{"formula": "orthorhombic FeZn3C4", "sg": "Immm, No. 71", "case": "at a pressure of 12 GPa", "xc": "PBE", "atomic volume [Å³ per atom]": 9.5}
{"formula": "tetragonal NbZrN2", "sg": "P4/mmm, No. 123", "xc": "PET-OMAD-S (machine-learned potential)", "atomic volume [Å³ per atom]": 11.1}
{"formula": "trigonal HgZn3Se2Te2", "sg": "P3m1, No. 156", "case": "ε_biax = -3% in the (0001) plane", "xc": "PET-OMAD-S (machine-learned potential)", "atomic volume [Å³ per atom]": 25.6}
{"formula": "cubic Ti3CrN4", "sg": "Pm-3m, No. 221", "xc": "SevenNet-l3i5 (machine-learned potential)", "atomic volume [Å³ per atom]": 9.5}
{"formula": "tetragonal AgLaTa2O7", "sg": "P4/mmm, No. 123", "xc": "SevenNet-l3i5 (machine-learned potential)", "atomic volume [Å³ per atom]": 15.2}
{"formula": "trigonal Zn2PI", "sg": "P3m1, No. 156", "xc": "PBE+D3(BJ)", "atomic volume [Å³ per atom]": 25.2}
{"formula": "fluorite-type CoSi2", "sg": "Fm-3m", "case": "at 12 GPa", "xc": "GFN1-xTB (tight binding)", "atomic volume [Å³ per atom]": 12.9, "expt.": "CoSi2 (Fm-3m) at ambient pressure: volume 12.87 Å³/atom (diffraction)"}
{"formula": "rhombohedral Na3CuI4", "sg": "R-3m, No. 166", "xc": "PET-OMat-S (machine-learned potential)", "atomic volume [Å³ per atom]": 31.4}
{"formula": "cubic WS3 (tungsten(VI) sulfide)", "sg": "Pm-3m, No. 221", "xc": "PBE+D3(BJ)", "atomic volume [Å³ per atom]": 25.1}
{"formula": "tetragonal LiC", "sg": "I41/acd, No. 142", "xc": "PET-OMat-S (machine-learned potential)", "atomic volume [Å³ per atom]": 11.8, "expt.": "LiC (Immm): volume 11.99 Å³/atom (diffraction)"}
{"formula": "tetragonal Cd5S2SeTe2", "sg": "I-4m2, No. 119", "case": "uniaxial strain ∥ [001]: +2.4%", "xc": "PBE", "atomic volume [Å³ per atom]": 30.9}
{"formula": "rhombohedral Sr3VMnO8", "sg": "R3m, No. 160", "xc": "SevenNet-0 (machine-learned potential)", "atomic volume [Å³ per atom]": 14.6}
{"formula": "cubic Cd4SeS3", "sg": "P-43m, No. 215", "xc": "PET-OMat-S (machine-learned potential)", "atomic volume [Å³ per atom]": 27.1}
{"formula": "SC16 copper monobromide", "xc": "MS2", "atomic volume [Å³ per atom]": 20.1, "expt.": "CuBr (F-43m): volume 23.03 Å³/atom (diffraction)"}
{"formula": "HfZr3Se8", "sg": "C2/m", "xc": "PET-OMat-S (machine-learned potential)", "atomic volume [Å³ per atom]": 26.4}
{"formula": "monoclinic Hg3Bi2S2Cl8", "sg": "C2/m, No. 12", "xc": "r2SCAN+D3(BJ)", "atomic volume [Å³ per atom]": 26.6, "expt.": "volume 26.40 Å³/atom (293 K, diffraction)"}